DFT results

| Crystal | Space group | System | Method | Result | experiment |
|---|---|---|---|---|---|
| MgCoZn | Imma, #74 | double counting: fixed, bands: pbesol, kelvin: 600 | PBEsol+DMFT at 600 K with a fixed double counting, paramagnetic | energy gap from paramagnetic DMFT 0.0 eV; m*/m_band (DMFT) 2.13; DMFT electronic specific heat coefficient per formula unit 29.9 mJ/(mol K²); largest screened local moment along one axis from paramagnetic DMFT 0.61 μ_B; largest DMFT instantaneous local moment m_inst along the spin quantisation axis 1.43 μ_B | - |
| WFe14Al | P4/mmm, #123 | - | PBEsol+DMFT at 600 K with a fixed double counting, paramagnetic | energy gap from paramagnetic DMFT 0.0 eV; largest DMFT instantaneous local moment m_inst along the spin quantisation axis 2.62 μ_B; largest screened local moment along one axis from paramagnetic DMFT 2.31 μ_B | - |
| Fe5Ni7 | C2/m, #12 | - | PBEsol+DMFT at 600 K with a fixed double counting, paramagnetic | energy gap from paramagnetic DMFT 0.0 eV; largest DMFT instantaneous local moment m_inst along the spin quantisation axis 2.60 μ_B; long-time μ_loc (DMFT) 2.27 μ_B | - |
| ZrFe6Ge4 | R-3m, #166 | - | r²SCAN+DMFT at 600 K with a fixed double counting, paramagnetic | energy gap from paramagnetic DMFT 0.0 eV; instantaneous local moment (DFT+DMFT) 2.192 μ_B; long-time μ_loc (DMFT) 1.49 μ_B | - |
| Ta5Mo11 | Pm, #6 | - | r²SCAN+DMFT at 600 K with a fixed double counting, paramagnetic | energy gap from paramagnetic DMFT 0.0 eV; m*/m_band (DMFT) 1.05; DMFT electronic specific heat coefficient per formula unit 17.5 mJ/(mol K²); instantaneous local moment (DFT+DMFT) 1.731 μ_B; long-time μ_loc (DMFT) 0.08 μ_B | - |
| Mn2FeB2 | P4/mbm, #127 | double counting: fixed, bands: r2scan, kelvin: 300 | r²SCAN+DMFT at 300 K with a fixed double counting, paramagnetic | energy gap from paramagnetic DMFT 0.0 eV; largest screened local moment along one axis from paramagnetic DMFT 0.82 μ_B; largest DMFT instantaneous local moment m_inst along the spin quantisation axis 2.09 μ_B | - |
| orthorhombic iron tetraboride | - | - | r²SCAN+DMFT at 600 K with a fixed double counting, paramagnetic | energy gap from paramagnetic DMFT 0.0 eV; m*/m_band (DMFT) 1.17; largest DMFT instantaneous local moment m_inst along the spin quantisation axis 1.57 μ_B; largest screened local moment along one axis from paramagnetic DMFT 0.12 μ_B | band gap = 0 eV (a metal, no gap) |
| CoNiSi4 | P4/mmm, #123 | - | r²SCAN+DMFT at 600 K with a fixed double counting, paramagnetic | energy gap from paramagnetic DMFT 0.0 eV; m*/m_band (DMFT) 1.10; largest DMFT instantaneous local moment m_inst along the spin quantisation axis 1.24 μ_B; largest screened local moment along one axis from paramagnetic DMFT 0.00 μ_B | - |
| V3Zn2N | P4132, #213 | - | r²SCAN+DMFT at 600 K with a fixed double counting, paramagnetic | energy gap from paramagnetic DMFT 0.0 eV; m*/m_band (DMFT) 1.23; DMFT electronic specific heat coefficient per formula unit 4.5 mJ/(mol K²); largest DMFT instantaneous local moment m_inst along the spin quantisation axis 1.80 μ_B; largest screened local moment along one axis from paramagnetic DMFT 0.09 μ_B | - |
| FeRh4Ga5 | P4/mmm | - | PBEsol+DMFT at 600 K with a fixed double counting, paramagnetic | energy gap from paramagnetic DMFT 0.0 eV; m*/m_band (DMFT) 1.78; DMFT electronic specific heat coefficient per formula unit 14.8 mJ/(mol K²); largest DMFT instantaneous local moment m_inst along the spin quantisation axis 1.98 μ_B; long-time μ_loc (DMFT) 1.02 μ_B | - |
| Fe6Ga | C2/m, #12 | double counting: fixed, bands: pbesol, kelvin: 600 | PBEsol+DMFT at 600 K with a fixed double counting, paramagnetic | energy gap from paramagnetic DMFT 0.0 eV; largest screened local moment along one axis from paramagnetic DMFT 1.94 μ_B; largest DMFT instantaneous local moment m_inst along the spin quantisation axis 2.42 μ_B | - |
| W3Mn20C6 | R-3m, #166 | - | r²SCAN+DMFT at 600 K with a fixed double counting, paramagnetic | energy gap from paramagnetic DMFT 0.0 eV; largest DMFT instantaneous local moment m_inst along the spin quantisation axis 2.32 μ_B; largest screened local moment along one axis from paramagnetic DMFT 1.20 μ_B | - |
| Y12Co6Ag | Im-3, #204 | - | PBEsol+DMFT at 600 K with a fixed double counting, paramagnetic | energy gap from paramagnetic DMFT 0.0 eV; m*/m_band (DMFT) 1.11; DMFT electronic specific heat coefficient per formula unit 47.9 mJ/(mol K²); largest DMFT instantaneous local moment m_inst along the spin quantisation axis 1.42 μ_B; largest screened local moment along one axis from paramagnetic DMFT 0.13 μ_B | - |
| Fe7Al | Im-3m, #229 | - | r²SCAN+DMFT at 600 K with a fixed double counting, paramagnetic | energy gap from paramagnetic DMFT 0.0 eV; largest DMFT instantaneous local moment m_inst along the spin quantisation axis 2.49 μ_B; largest screened local moment along one axis from paramagnetic DMFT 2.11 μ_B | - |
| Ti3NbAl2 | P-3m1, #164 | - | r²SCAN+DMFT at 600 K with a fixed double counting, paramagnetic | energy gap from paramagnetic DMFT 0.0 eV; m*/m_band (DMFT) 1.17; DMFT electronic specific heat coefficient per formula unit 17.1 mJ/(mol K²); instantaneous local moment (DFT+DMFT) 1.707 μ_B; long-time μ_loc (DMFT) 0.21 μ_B | - |
| Fe8Co2Ga | C2/m, #12 | - | PBEsol+DMFT at 600 K with a fixed double counting, paramagnetic | energy gap from paramagnetic DMFT 0.0 eV; largest DMFT instantaneous local moment m_inst along the spin quantisation axis 2.55 μ_B; largest screened local moment along one axis from paramagnetic DMFT 2.20 μ_B | - |
| ZrMnSi2 | Immm, #71 | u: 7.0, double counting: fixed, bands: r2scan, kelvin: 600 | r²SCAN+DMFT at 600 K with U = 7 eV and a fixed double counting, paramagnetic | energy gap from paramagnetic DMFT 0.0 eV; largest screened local moment along one axis from paramagnetic DMFT 1.10 μ_B; largest DMFT instantaneous local moment m_inst along the spin quantisation axis 2.17 μ_B | - |
| TiTa2C2 | C2/c, #15 | - | r²SCAN+DMFT at 600 K with a fixed double counting, paramagnetic | energy gap from paramagnetic DMFT 0.0 eV; m*/m_band (DMFT) 1.05; DMFT electronic specific heat coefficient per formula unit 6.2 mJ/(mol K²); instantaneous local moment (DFT+DMFT) 1.522 μ_B | - |
| Ti3PbC2 | P63/mmc, #194 | - | PBEsol+DMFT at 600 K with a fixed double counting, paramagnetic | energy gap from paramagnetic DMFT 0.0 eV; m*/m_band (DMFT) 1.13; DMFT electronic specific heat coefficient per formula unit 5.6 mJ/(mol K²); largest DMFT instantaneous local moment m_inst along the spin quantisation axis 1.56 μ_B; largest screened local moment along one axis from paramagnetic DMFT 0.04 μ_B | - |
| Mn2Fe5Al | I4/mmm, #139 | - | PBEsol+DMFT at 600 K with a fixed double counting, paramagnetic | energy gap from paramagnetic DMFT 0.0 eV; largest DMFT instantaneous local moment m_inst along the spin quantisation axis 3.20 μ_B; largest screened local moment along one axis from paramagnetic DMFT 2.78 μ_B | - |
| V6IrSi | Pm-3, #200 | - | r²SCAN+DMFT at 600 K with a fixed double counting, paramagnetic | energy gap from paramagnetic DMFT 0.0 eV; m*/m_band (DMFT) 1.20; DMFT electronic specific heat coefficient per formula unit 22.9 mJ/(mol K²); largest DMFT instantaneous local moment m_inst along the spin quantisation axis 1.82 μ_B; largest screened local moment along one axis from paramagnetic DMFT 0.18 μ_B | - |
| Fe2Ga | Pnma, #62 | - | r²SCAN+DMFT at 600 K with a fixed double counting, paramagnetic | energy gap from paramagnetic DMFT 0.0 eV; largest DMFT instantaneous local moment m_inst along the spin quantisation axis 2.34 μ_B; largest screened local moment along one axis from paramagnetic DMFT 1.81 μ_B | - |
| orthorhombic MnCoSi | Pnma | - | PBEsol+DMFT at 600 K with a fixed double counting, paramagnetic | energy gap from paramagnetic DMFT 0.0 eV; largest DMFT instantaneous local moment m_inst along the spin quantisation axis 3.23 μ_B; largest screened local moment along one axis from paramagnetic DMFT 2.94 μ_B | - |
| Nb5Se8 | C2/m, #12 | - | PBEsol+DMFT at 600 K with a fixed double counting, paramagnetic | energy gap from paramagnetic DMFT 0.0 eV; m*/m_band (DMFT) 1.30; DMFT electronic specific heat coefficient per formula unit 11.6 mJ/(mol K²); instantaneous local moment (DFT+DMFT) 1.832 μ_B; long-time μ_loc (DMFT) 0.59 μ_B | - |